Computed values

HSE06 gives Sc6AlN7 (I4/mmm) an average volume per atom of 10.9 Å3/atom.
PET-OMat-S (machine-learned potential) predicts that Ni1 Si4 Ti1 (No. 166) (-1.5% uniaxial deformation along [11-20]) has an average volume per atom of 14.8 Å3/atom.
HISS predicts that orthorhombic ruthenium diboride has an average volume per atom of 8.7 Å3/atom. As measured, it has a volume of 8.97 Å³/atom (diffraction).
PBEsol predicts that BeZn4SSe4 (R3m) has an average volume per atom of 20.6 Å3/atom.
r2SCAN predicts that Ga2 N1 Ti6 (No. 139) has an average volume per atom of 14.8 Å3/atom.
PET-OMat-S (machine-learned potential) gives Ge3 Pd1 Pt5 (No. 38) an average volume per atom of 15.9 Å3/atom.
MACE-MPA-0+D3(BJ) (machine-learned potential) gives scheelite-type YVO4 (I41/a) (-2% biaxial strain in the (100) plane) an average volume per atom of 11.9 Å3/atom. As measured, unstrained YVO4 (I41/amd) has a volume of 13.28 Å³/atom (diffraction).
r2SCANh predicts that Ge1 Si3 Sn6 (No. 160) (-1% uniaxial deformation along [11-20]) has an average volume per atom of 28.6 Å3/atom.
HSE06 predicts that Ca2 O1 Sn1 Sr1 (No. 123) has an average volume per atom of 24.2 Å3/atom.
rVV10 gives C1 Ge1 Sn1 (No. 156) an average volume per atom of 20.5 Å3/atom.
LDA predicts that LaPd2Ga (R-3m) has an average volume per atom of 19.6 Å3/atom.
MS-PBEl gives GaAlSe3 (R3c) an average volume per atom of 21.2 Å3/atom.